Calculated properties

Within DFT (r2SCAN), substitutional Hf on the Bi site (Hf_{Bi}) in MnBiSe₂I in C2/m (1-in-6 replacement) (remark: not the ground state) is found to have a unit-cell parameter a of 13.45 angstrom, a lattice constant b of 4.115 angstrom, a c of 10.23 angstrom, an avg. dopant–NN distance (5 neighbors) of 2.679 angstrom and a relative change in mean atomic volume of -0.226 %.
NbRhPt3 in Cmcm was studied in hybrid DFT (HSE06), where its DOS within ~0.2 eV of EF equals 0.606 states/eV per atom.
Substitutional Pb on the Sn site (Pb_{Sn}) (site 2 of 2) in MgHgSn₂P₄ in I4̄ (1-in-8 replacement) was studied in DFT (r2SCAN), where its calculated largest energy gap near the Fermi level equals 0.769 eV and its calculated energy separation between the highest filled and lowest empty states equals 0.769 eV.
Within DFT (r2SCAN), the (010) face of In₂AlAs₃ in Imm2 (18.9 Å thin film) is found to have an ionization potential (IP) of 5.19 eV.
Within HSE06+D3(BJ), ScHfTe4 in P2/m (remark: doubtful: it includes the strain energy of another functional's geometry) is found to have a formation energy per atom of -1.03 eV per atom.
Within HISS, NiIn6Bi2 in P-62m is found to have a calculated Eg of 0.00 eV.
The (112̄0) face of FePt₃Ni₃ in R3m (6.6 Å thin film) was studied in DFT (PBEsol) (remark: doubtful: the cell isn't fully relaxed), where its work function equals 4.86 eV.
Within HISS, SnZnO₂ in P1̄ is found to have a calculated Eg of 2.60 eV.
Within r2SCAN+SOC, neutral interstitial H (Hᵢ) in ZrIr₇ in Fm3̄m (32-atom host supercell, Ir-rich regime) is found to have an E_f of 0.81 eV.
Within hybrid DFT (HSE06), InGa4P4As in R3m is found to have a calculated largest energy gap near the Fermi level of 1.772 eV and a calculated energy separation between the highest filled and lowest empty states of 1.772 eV.
Ru₂Zn₁₁In in C2 (distant dopant pair) was studied in DFT (r2SCAN), where its closest separation of the In atom pair equals 4.508 angstrom.
Within PET-MAD-S 1.6 (machine-learned potential), the (110) face of CaLa₂Zn in P4mm (10.3 Å thin film) is found to have a specific surface energy of 0.69 J m⁻².
Within hybrid DFT (HSE06), In₅P₂As₃ in C2 is found to have a minimum nearest-neighbour distance of 2.562 angstrom.
Substitutional Pd on the Ag site (Pd_{Ag}) (next to 9 Ag and 3 Al) in Ag₂Cu₃Al₂ in P3m1 (6.25% Pd doping) was studied in DFT (PBEsol) (remark: doubtful: differences from other cells or methods may come from unequal k-meshes, smearings or other settings), where its DOS within ~0.4 eV of EF equals 0.263 states/eV per atom.
Mo₂SeTe₃ in P2/m was studied in MS-PBEl (remark: doubtful: it includes the strain energy of another functional's geometry), where its formation energy per atom equals -0.35 eV per atom.
The (110) face of V₃W₃N₄ in P4mm (4.1 Å thin film) was studied in DFT (r2SCAN), where its calculated Eg equals 0.00 eV.
Within PBEsol+D3(BJ), the (101̄0) face of SrTe in P6₃/mmc (8.0 Å thin film) is found to have a specific surface energy of 0.79 J m⁻².
Within hybrid DFT (HSE06), GaAs in P42/mnm is found to have an atomic volume of 24.2 Å³/atom. In the lab, GaAs (F-43m) shows a volume of 22.59 Å³/atom (diffraction).
A neutral N-site vacancy (v_{N}) (next to 4 Hf and 2 V) in Hf₃VCN₃ in Amm2 (32 atoms per supercell, pure elements as reference) was studied in DFT (PBEsol), where its E_f equals 2.23 eV.
The (101̄0) face of AuZn₅ in P6̄2m (12.4 Å thin film) was studied in vdW-DF2, where its calculated Eg equals 0.00 eV.
MgYZn₂In in F222 was studied in vdW-DF-cx, where its DOS within ~0.4 eV of EF equals 0.467 states/eV per atom.
Within DFT-LDA, an atomically thin sheet of SnTaVS₆ in Cm (1-layer) is found to have a net magnetic moment μ of 0.17 Bohr magnetons per atom.
Substitutional La on the Sr site (La_{Sr}) in Sr₃Ni₄Sb₄ in I4̄2m (1-in-9 replacement) was studied in hybrid DFT (HSE06), where its DOS within ~0.4 eV of EF equals 0.420 states/eV per atom.
Within r2SCAN+rVV10+SOC, the (100) face of BaIr₂As₂ in I4/mmm (4.0 Å thin film) is found to have a DOS within ~0.2 eV of EF of 0.881 states/eV per atom.